Within HSE06, Ag2CdGeSe3Te in Cm is found to have a cell length a of 8.583 Å, a lattice parameter b of 8.419 Å, a unit-cell edge length c of 7.495 Å, a ρ of 5.675 g cm⁻³, an average nearest-neighbour interatomic distance of 2.514 Å and a lattice parameter β (conventional cell) of 124.2 degrees.

Within HSE06, OsS2I12 in C2/m, #12 (remark: doubtful: the result may have an error that comes from the set-up or the analysis) is found to have a maximum site-projected spin moment of 1.433 Bohr magnetons.

Sr3MnN3 in P6_3/m, #176 (ISPIN = 1) was studied in PBEsol, where its V/N equals 18.6 Å^3/atom.

HfZrMoTiO8 in P222 was studied in PBEsol+DMFT, where its calculated band-gap energy equals 0.94 eV.

Within LDA, CoCuBi3 in P63mc is found to have an electronic DOS in a window of about ±0.2 eV centered on the Fermi energy of 0.789 states/eV per atom.

Within HSE06, K2InScI6 in R3, #146 is found to have a CBM effective mass of 0.89 mₑ.

Within PBEsol, Si5Te6 in C2/m, #12 is found to have an electronic DOS in a window of about ±0.4 eV centered on the Fermi energy of 0.394 states/eV per atom.

Within PBEsol, K2Ba2SbBi in P4mm, #99 (remark: doubtful) is found to have an average high-frequency dielectric constant of 7.245 and a directionally averaged long-wavelength refractive index of 2.692.

Within HSE06, La4RhCu3 in Pmm2 is found to have a lowest q = 0 optical phonon frequency ν_opt (minus sign if imaginary) of 31.67 1/cm.

Ba2AgB2O6 in C2/m, #12 was studied in PBEsol, where its V/N equals 14.0 Å^3/atom.

ScNbCoSi2 in C2/m, #12 was studied in N12, where its electronic DOS in a window of about ±0.2 eV centered on the Fermi energy equals 0.727 states/eV per atom.

Au3Cu2 in P-3m1, #164 (+3.6% strain along [11-20], no Poisson relaxation) was studied in EAM (force field), where its energy difference ΔE with respect to the unstrained lattice equals 7.586 meV per atom and its uniaxial stress (tension positive) equals 4.026 GPa.

Ruddlesden-Popper Sr2SnO4 in I4/mmm (-3% uniaxial strain along [110]) was studied in HSE06, where its calculated band-gap energy equals 4.63 eV. In the lab, unstrained Sr2SnO4 (Cmce) shows an optical gap of 4.6 eV (roughly, at an unstated temperature, by optical absorption).

Within PBEsol, KAlHfTiO6 in F-43m (remark: without LO-TO splitting) is found to have a highest phonon wavenumber at q = 0 (without LO–TO splitting) of 880 1/cm.

LaPd4Zn in P-6m2, #187 was studied in PBEsol, where its V/N equals 17.8 Å^3/atom.

Bi2O2Se in I4/mmm was studied in OFR2, where its CBM effective mass equals 0.17 mₑ. When it is measured, the electron mass is 0.37 m_e (along c).